* ScInSi<sub>2</sub> (P-3m1): r2SCAN formation energy per atom -0.20 eV/atom
* Pd<sub>5</sub>S (C2/m): PBEsol lowest zone-centre optic mode frequency (negative when imaginary) -118.1 cm⁻¹
* YOBr (P4/nmm): optB88-vdW volume per atom 20.3 A^3/atom
* C<sub>26</sub>H<sub>8</sub>I<sub>2</sub>F<sub>14</sub>N<sub>2</sub>O<sub>4</sub> (P-1): optB88-vdW (remark: doubtful: it includes the strain energy of another functional's geometry) formation energy per atom -0.69 eV/atom
* Nb2TiSiC4 (P3m1): r2SCAN+SOC electronic density of states near the Fermi level (within about 0.2 eV) 0.448 states/eV per atom
* Ca<sub>4</sub>La<sub>4</sub>Sb<sub>3</sub>As (Amm2): MACE-MPA-0 (machine-learned potential) lowest zone-centre optic mode frequency (negative when imaginary) 27.69 cm⁻¹
* ZrTiO4 (I41md), at 6 GPa: PBEsol (remark: without LO-TO splitting) highest-frequency Γ mode without LO–TO splitting 819 cm⁻¹ [expt.: ZrTiO4 (zirconium titanate, Zr/Ti disordered, Pbcn) at ambient pressure: highest zone-centre phonon = 790 cm⁻¹ (powder, Raman spectroscopy)]
* CuAlTe<sub>2</sub> (Ama2): HSE06 energy relative to the ordered I-42d structure 42.72 meV/atom
* Ti<sub>2</sub>Pd<sub>3</sub>NiGe<sub>3</sub> (Amm2), biaxially strained by -2.25% in the (001) plane: r2SCAN volume per atom 14.8 A^3/atom
* PO2 (Im-3): LDA (remark: doubtful) m<sub>e</sub>* 6.51 m_e
* InSb (P6<sub>3</sub>/mmc): SevenNet-l3i5 (machine-learned potential) volume per atom 29.6 A^3/atom [expt.: InSb (F-43m): volume = 33.98 Å³/atom (diffraction)]
* AgIn<sub>8</sub>Bi<sub>2</sub> (C2/m), biaxially strained by -3.6% in the (100) plane: PBEsol largest Bi–ligand distance in the first coordination shell 3.783 angstrom, strain along the (100) plane normal 7.562 %